DFT results

Calculations on scheelite-type LaAsO4 with DD-RSH-CAM yield a computed smallest direct gap of 8.130 eV.
With r²SCAN, we obtain for Mo2RhIr intermetallic [Pmmm] a density of 13.83 g/cm³, a mean distance to the nearest neighbour of 2.730 Å, a lattice constant a of 2.740 Å, a lattice constant b of 3.895 Å, a lattice constant c of 5.480 Å and a mean distance from the Ir site to its 12 nearest neighbours of 2.742 Å.
With HSE06, we obtain for cobalt aluminum silicide (Co4Al3Si) [Im-3m] a computed band gap of 0.0 eV.
With r²SCAN, we obtain for Ag2Al2STeSe2 [C2] ((001)-plane biaxial strain: -0.5%) a static dielectric constant of 9.
Calculations on Nb2Pt intermetallic [I4/mcm] (under biaxial strain of +1.6% in the (001) plane, other dimensions fixed) with r²SCAN yield a lowest optical phonon at the zone centre (negative if imaginary) of 86.37 cm⁻¹.
With LDA, we obtain for MgCd2ZnTe4 [R3m] (remark: doubtful: it includes the strain energy of another functional's geometry) a formation energy of -0.4 eV per atom.
With PET-OMat-S (machine-learned potential), we obtain for Mo2RhCo [Pmmm] a bulk modulus of 250 GPa.
With r²SCAN, we obtain for magnesium zinc oxide (MgZnO2) [P-4m2] a computed smallest direct gap of 2.516 eV. Experimentally, MgZnO2 (alloy, P63mc) has a band gap of 4.5 eV (film).
With HSE06, we obtain for Ti2TaMo2 intermetallic [R-3m] a computed band gap of 0.0 eV.
With HSEsol, we obtain for Pt2Cu5Ni [I4/mmm] (+2% biaxial strain in the (100) plane, other dimensions held) (remark: doubtful: the average over energy may be far from the value at the Fermi level itself, and can even change the other way) a density of states within about 0.2 eV of the Fermi level of 0.356 states/eV per atom.
With HSE06, we obtain for Cu2BiAlOSe3 [P1] an electron effective mass of 0.47 electron masses.
With r2SCAN+D4, we obtain for two-layer pseudowollastonite (CaSiO3) [C2/c] (-1% biaxial strain in the (001) plane) a mean electronic relative permittivity of 2.730 and a long-wavelength refractive index (mean over directions) of 1.652. When unstrained CaSiO3 (pseudowollastonite, C2/c) is measured, the refractive index is 1.611 (at 589 nm).
Calculations on Ag2In4Ni2Bi3Sb [C2] with r2SCAN+rVV10 yield a density of states within about 0.4 eV of the Fermi level of 0.442 states/eV per atom.
Calculations on KMgZnBO3Cl2 [R3] with MS-B86bl yield a hole mass (harmonic mean over directions) of 2.794 m_e and an energy of mixing from KZn2BO3Cl2 and KMg2BO3Cl2 in the R32 structure of -2.560 meV/atom.
With HSE06+D3(BJ), we obtain for TiMoS2Te2 [P3m1] (shear strain of +3% between the [11-20] and [0001] directions) an energy relative to the unstrained cell of 1.102 meV/atom and a shear stress of 0.543 GPa.
With HSE06, we obtain for rubidium thallium iodide (Rb2TlI3) [Immm] (under biaxial strain of +1.5% in the (001) plane, other dimensions fixed) a computed smallest direct gap of 4.236 eV, an energy relative to the unstrained cell of 1.687 meV/atom and a mean in-plane stress, positive in tension of 0.352 GPa.
With PBEsol, we obtain for tantalum tungsten carbide (TaW2C2) [C2/m] a volume of 12 Å³ per atom.
Calculations on Ge3Pb2C3 [Fmm2] with TASK yield a density of states within about 0.2 eV of the Fermi level of 0.011 states/eV per atom.
Calculations on Ag2GaBTe4 [I-4] with r²SCAN yield a volume of 27 Å³ per atom.
With HSE06, we obtain for Sc2CuAl intermetallic [P4/mmm] an elastic constant C13 of 65.64 GPa, an elastic constant C33 of 124.7 GPa, an elastic constant C44 of 75.16 GPa, a Poisson's ratio (Hill average) of 0.235, a longitudinal speed of sound in a polycrystal of 6.227 km/s and a transverse speed of sound in a polycrystal of 3.664 km/s.
Calculations on beryllium zinc selenide (Be3ZnSe4) [P-43m] (at 5 GPa) with PET-OMat-S (machine-learned potential) yield a volume of 18 Å³ per atom.
Calculations on MgZnCuInS4 [I-4] with HSE06 yield a computed band gap of 2.2 eV.
Calculations on In2GaN2As [P3m1] (shear strain of +4.5% between the [1-100] and [11-20] directions) with MACE-MPA-0 (machine-learned potential) yield an energy relative to the unstrained cell of 4.865 meV/atom and a shear stress of 1.893 GPa.
Calculations on MgRuGe2O6 [C2/m] with LDA yield a density of states within about 0.2 eV of the Fermi level of 0.185 states/eV per atom.
Calculations on tin bismuth sulfide (SnBi4S7) [P-3m1] (ε_[11-20] = +2.4%, uniaxial) with PBE0 yield a computed smallest direct gap of 1.671 eV.
With rev-vdW-DF2, we obtain for Pd2Se2IBr3 [Pm] (remark: without LO-TO splitting) a highest zone-center phonon of 240 cm⁻¹.
With TM, we obtain for lithium titanium fluoride (Li2TiF6) [P-31m] a volume of 10 Å³ per atom. When Li2TiF6 (P42/mnm) is measured, the volume is 10.64 Å³/atom (diffraction).
With rSCAN, we obtain for Li2RuIn intermetallic [F-43m] a density of states within about 0.2 eV of the Fermi level of 0.501 states/eV per atom and a mean Fermi velocity of 4.554 10⁵ m/s.
Calculations on YCuTe2 [P-3m1] with r²SCAN yield an electron effective mass of 0.40 electron masses.
With PET-OMat-S (machine-learned potential), we obtain for sodium gallium iodide (Na3GaI4) [I4/mmm] a shear modulus (Hill average) of 8.35 GPa, a Young's modulus (Hill average) of 21.30 GPa, an elastic constant C11 of 32.83 GPa, an elastic constant C12 of 6.88 GPa, an elastic constant C13 of 7.35 GPa and an elastic constant C33 of 32.87 GPa.
Calculations on niobium molybdenum nitride (NbMoN) [P4/nmm] with AM05 yield a density of states within about 0.2 eV of the Fermi level of 0.297 states/eV per atom.
With r²SCAN, we obtain for ScTiMn4 intermetallic [F-43m] ((111)-plane biaxial strain: -3%) (remark: doubtful) a volume of 13 Å³ per atom.